## WMo3Se8 [Imm2], -0.8% biaxial strain in the (010) plane
PBE+D3(BJ) results
mean atomic volume: 20 Å^3/atom

## orthorhombic Al1 Au1 Pt1 Ru1 [Pmmm], under an applied pressure of 9 GPa
DFT (PBEsol) results
mean atomic volume: 14 Å^3/atom

## ε-InSe, -1.6% biaxial strain parallel to (0001)
DFT-LDA results
mean atomic volume: 28 Å^3/atom

## SrTiN2 [P4/nmm]
DFT (PBEsol) results
mean atomic volume: 14 Å^3/atom

## orthorhombic ordered Cd0.2Hg0.8S [Imm2]
DFT (PBEsol) results
mean atomic volume: 25 Å^3/atom

## hexagonal ordered W0.75Mo0.25S2 [P-6m2], +4.5% biaxial strain parallel to (0001)
PET-OMAD-S+D3(BJ) (machine-learned potential) results
mean atomic volume: 18 Å^3/atom

## trigonal ordered CdS0.875Se0.125 [P3m1], ε_[1-100] = +3%, uniaxial
DFT-LDA results
mean atomic volume: 25 Å^3/atom

## tetragonal Au1 Mn1 Sb1 [P4/nmm]
MACE-MPA-0 (machine-learned potential) results
remark: not the ground state
mean atomic volume: 22 Å^3/atom
measured: Au1 Mn1 Sb1 (F-43m): volume 21.58 Å³/atom (diffraction)

## Si3C2Ge [P3m1], at 1.5 GPa
rev-vdW-DF2 results
mean atomic volume: 14 Å^3/atom

## tetragonal Mg1 Mo1 O6 Pb2 [I4/m], -3% biaxial strain parallel to (001)
DFT (PBE) results
mean atomic volume: 13 Å^3/atom

## 4H-Ge [P63/mmc], +2.4% biaxial strain parallel to (0001)
PET-OMat-S (machine-learned potential) results
mean atomic volume: 25 Å^3/atom
measured: unstrained Ge (Fd-3m): volume 22.63 Å³/atom (298 K, diffraction)

## tetragonal Al1 Na1 Te2 [I4/mcm], ε_[100] = +3%, uniaxial
DFT (PBEsol) results
mean atomic volume: 28 Å^3/atom

## orthorhombic Cs2 S3 [Cmc21]
DFT (PBE) results
mean atomic volume: 37 Å^3/atom
measured: volume 34.21 Å³/atom (diffraction)

## tetragonal ordered Cd0.2Hg0.8Te [I-4m2], -1.5% biaxial strain parallel to (100)
PET-OMat-S+D3(BJ) (machine-learned potential) results
mean atomic volume: 35 Å^3/atom

## hexagonal Co2 Si1 [P63/mmc], under an applied pressure of 6 GPa
DFT (PBEsol) results
mean atomic volume: 10 Å^3/atom
measured: Co2 Si1 (Pnma) at ambient pressure: volume 10.89 Å³/atom (diffraction)

## monoclinic ordered Ta0.5Nb0.5As [Pm]
DFT (PBEsol) results
mean atomic volume: 20 Å^3/atom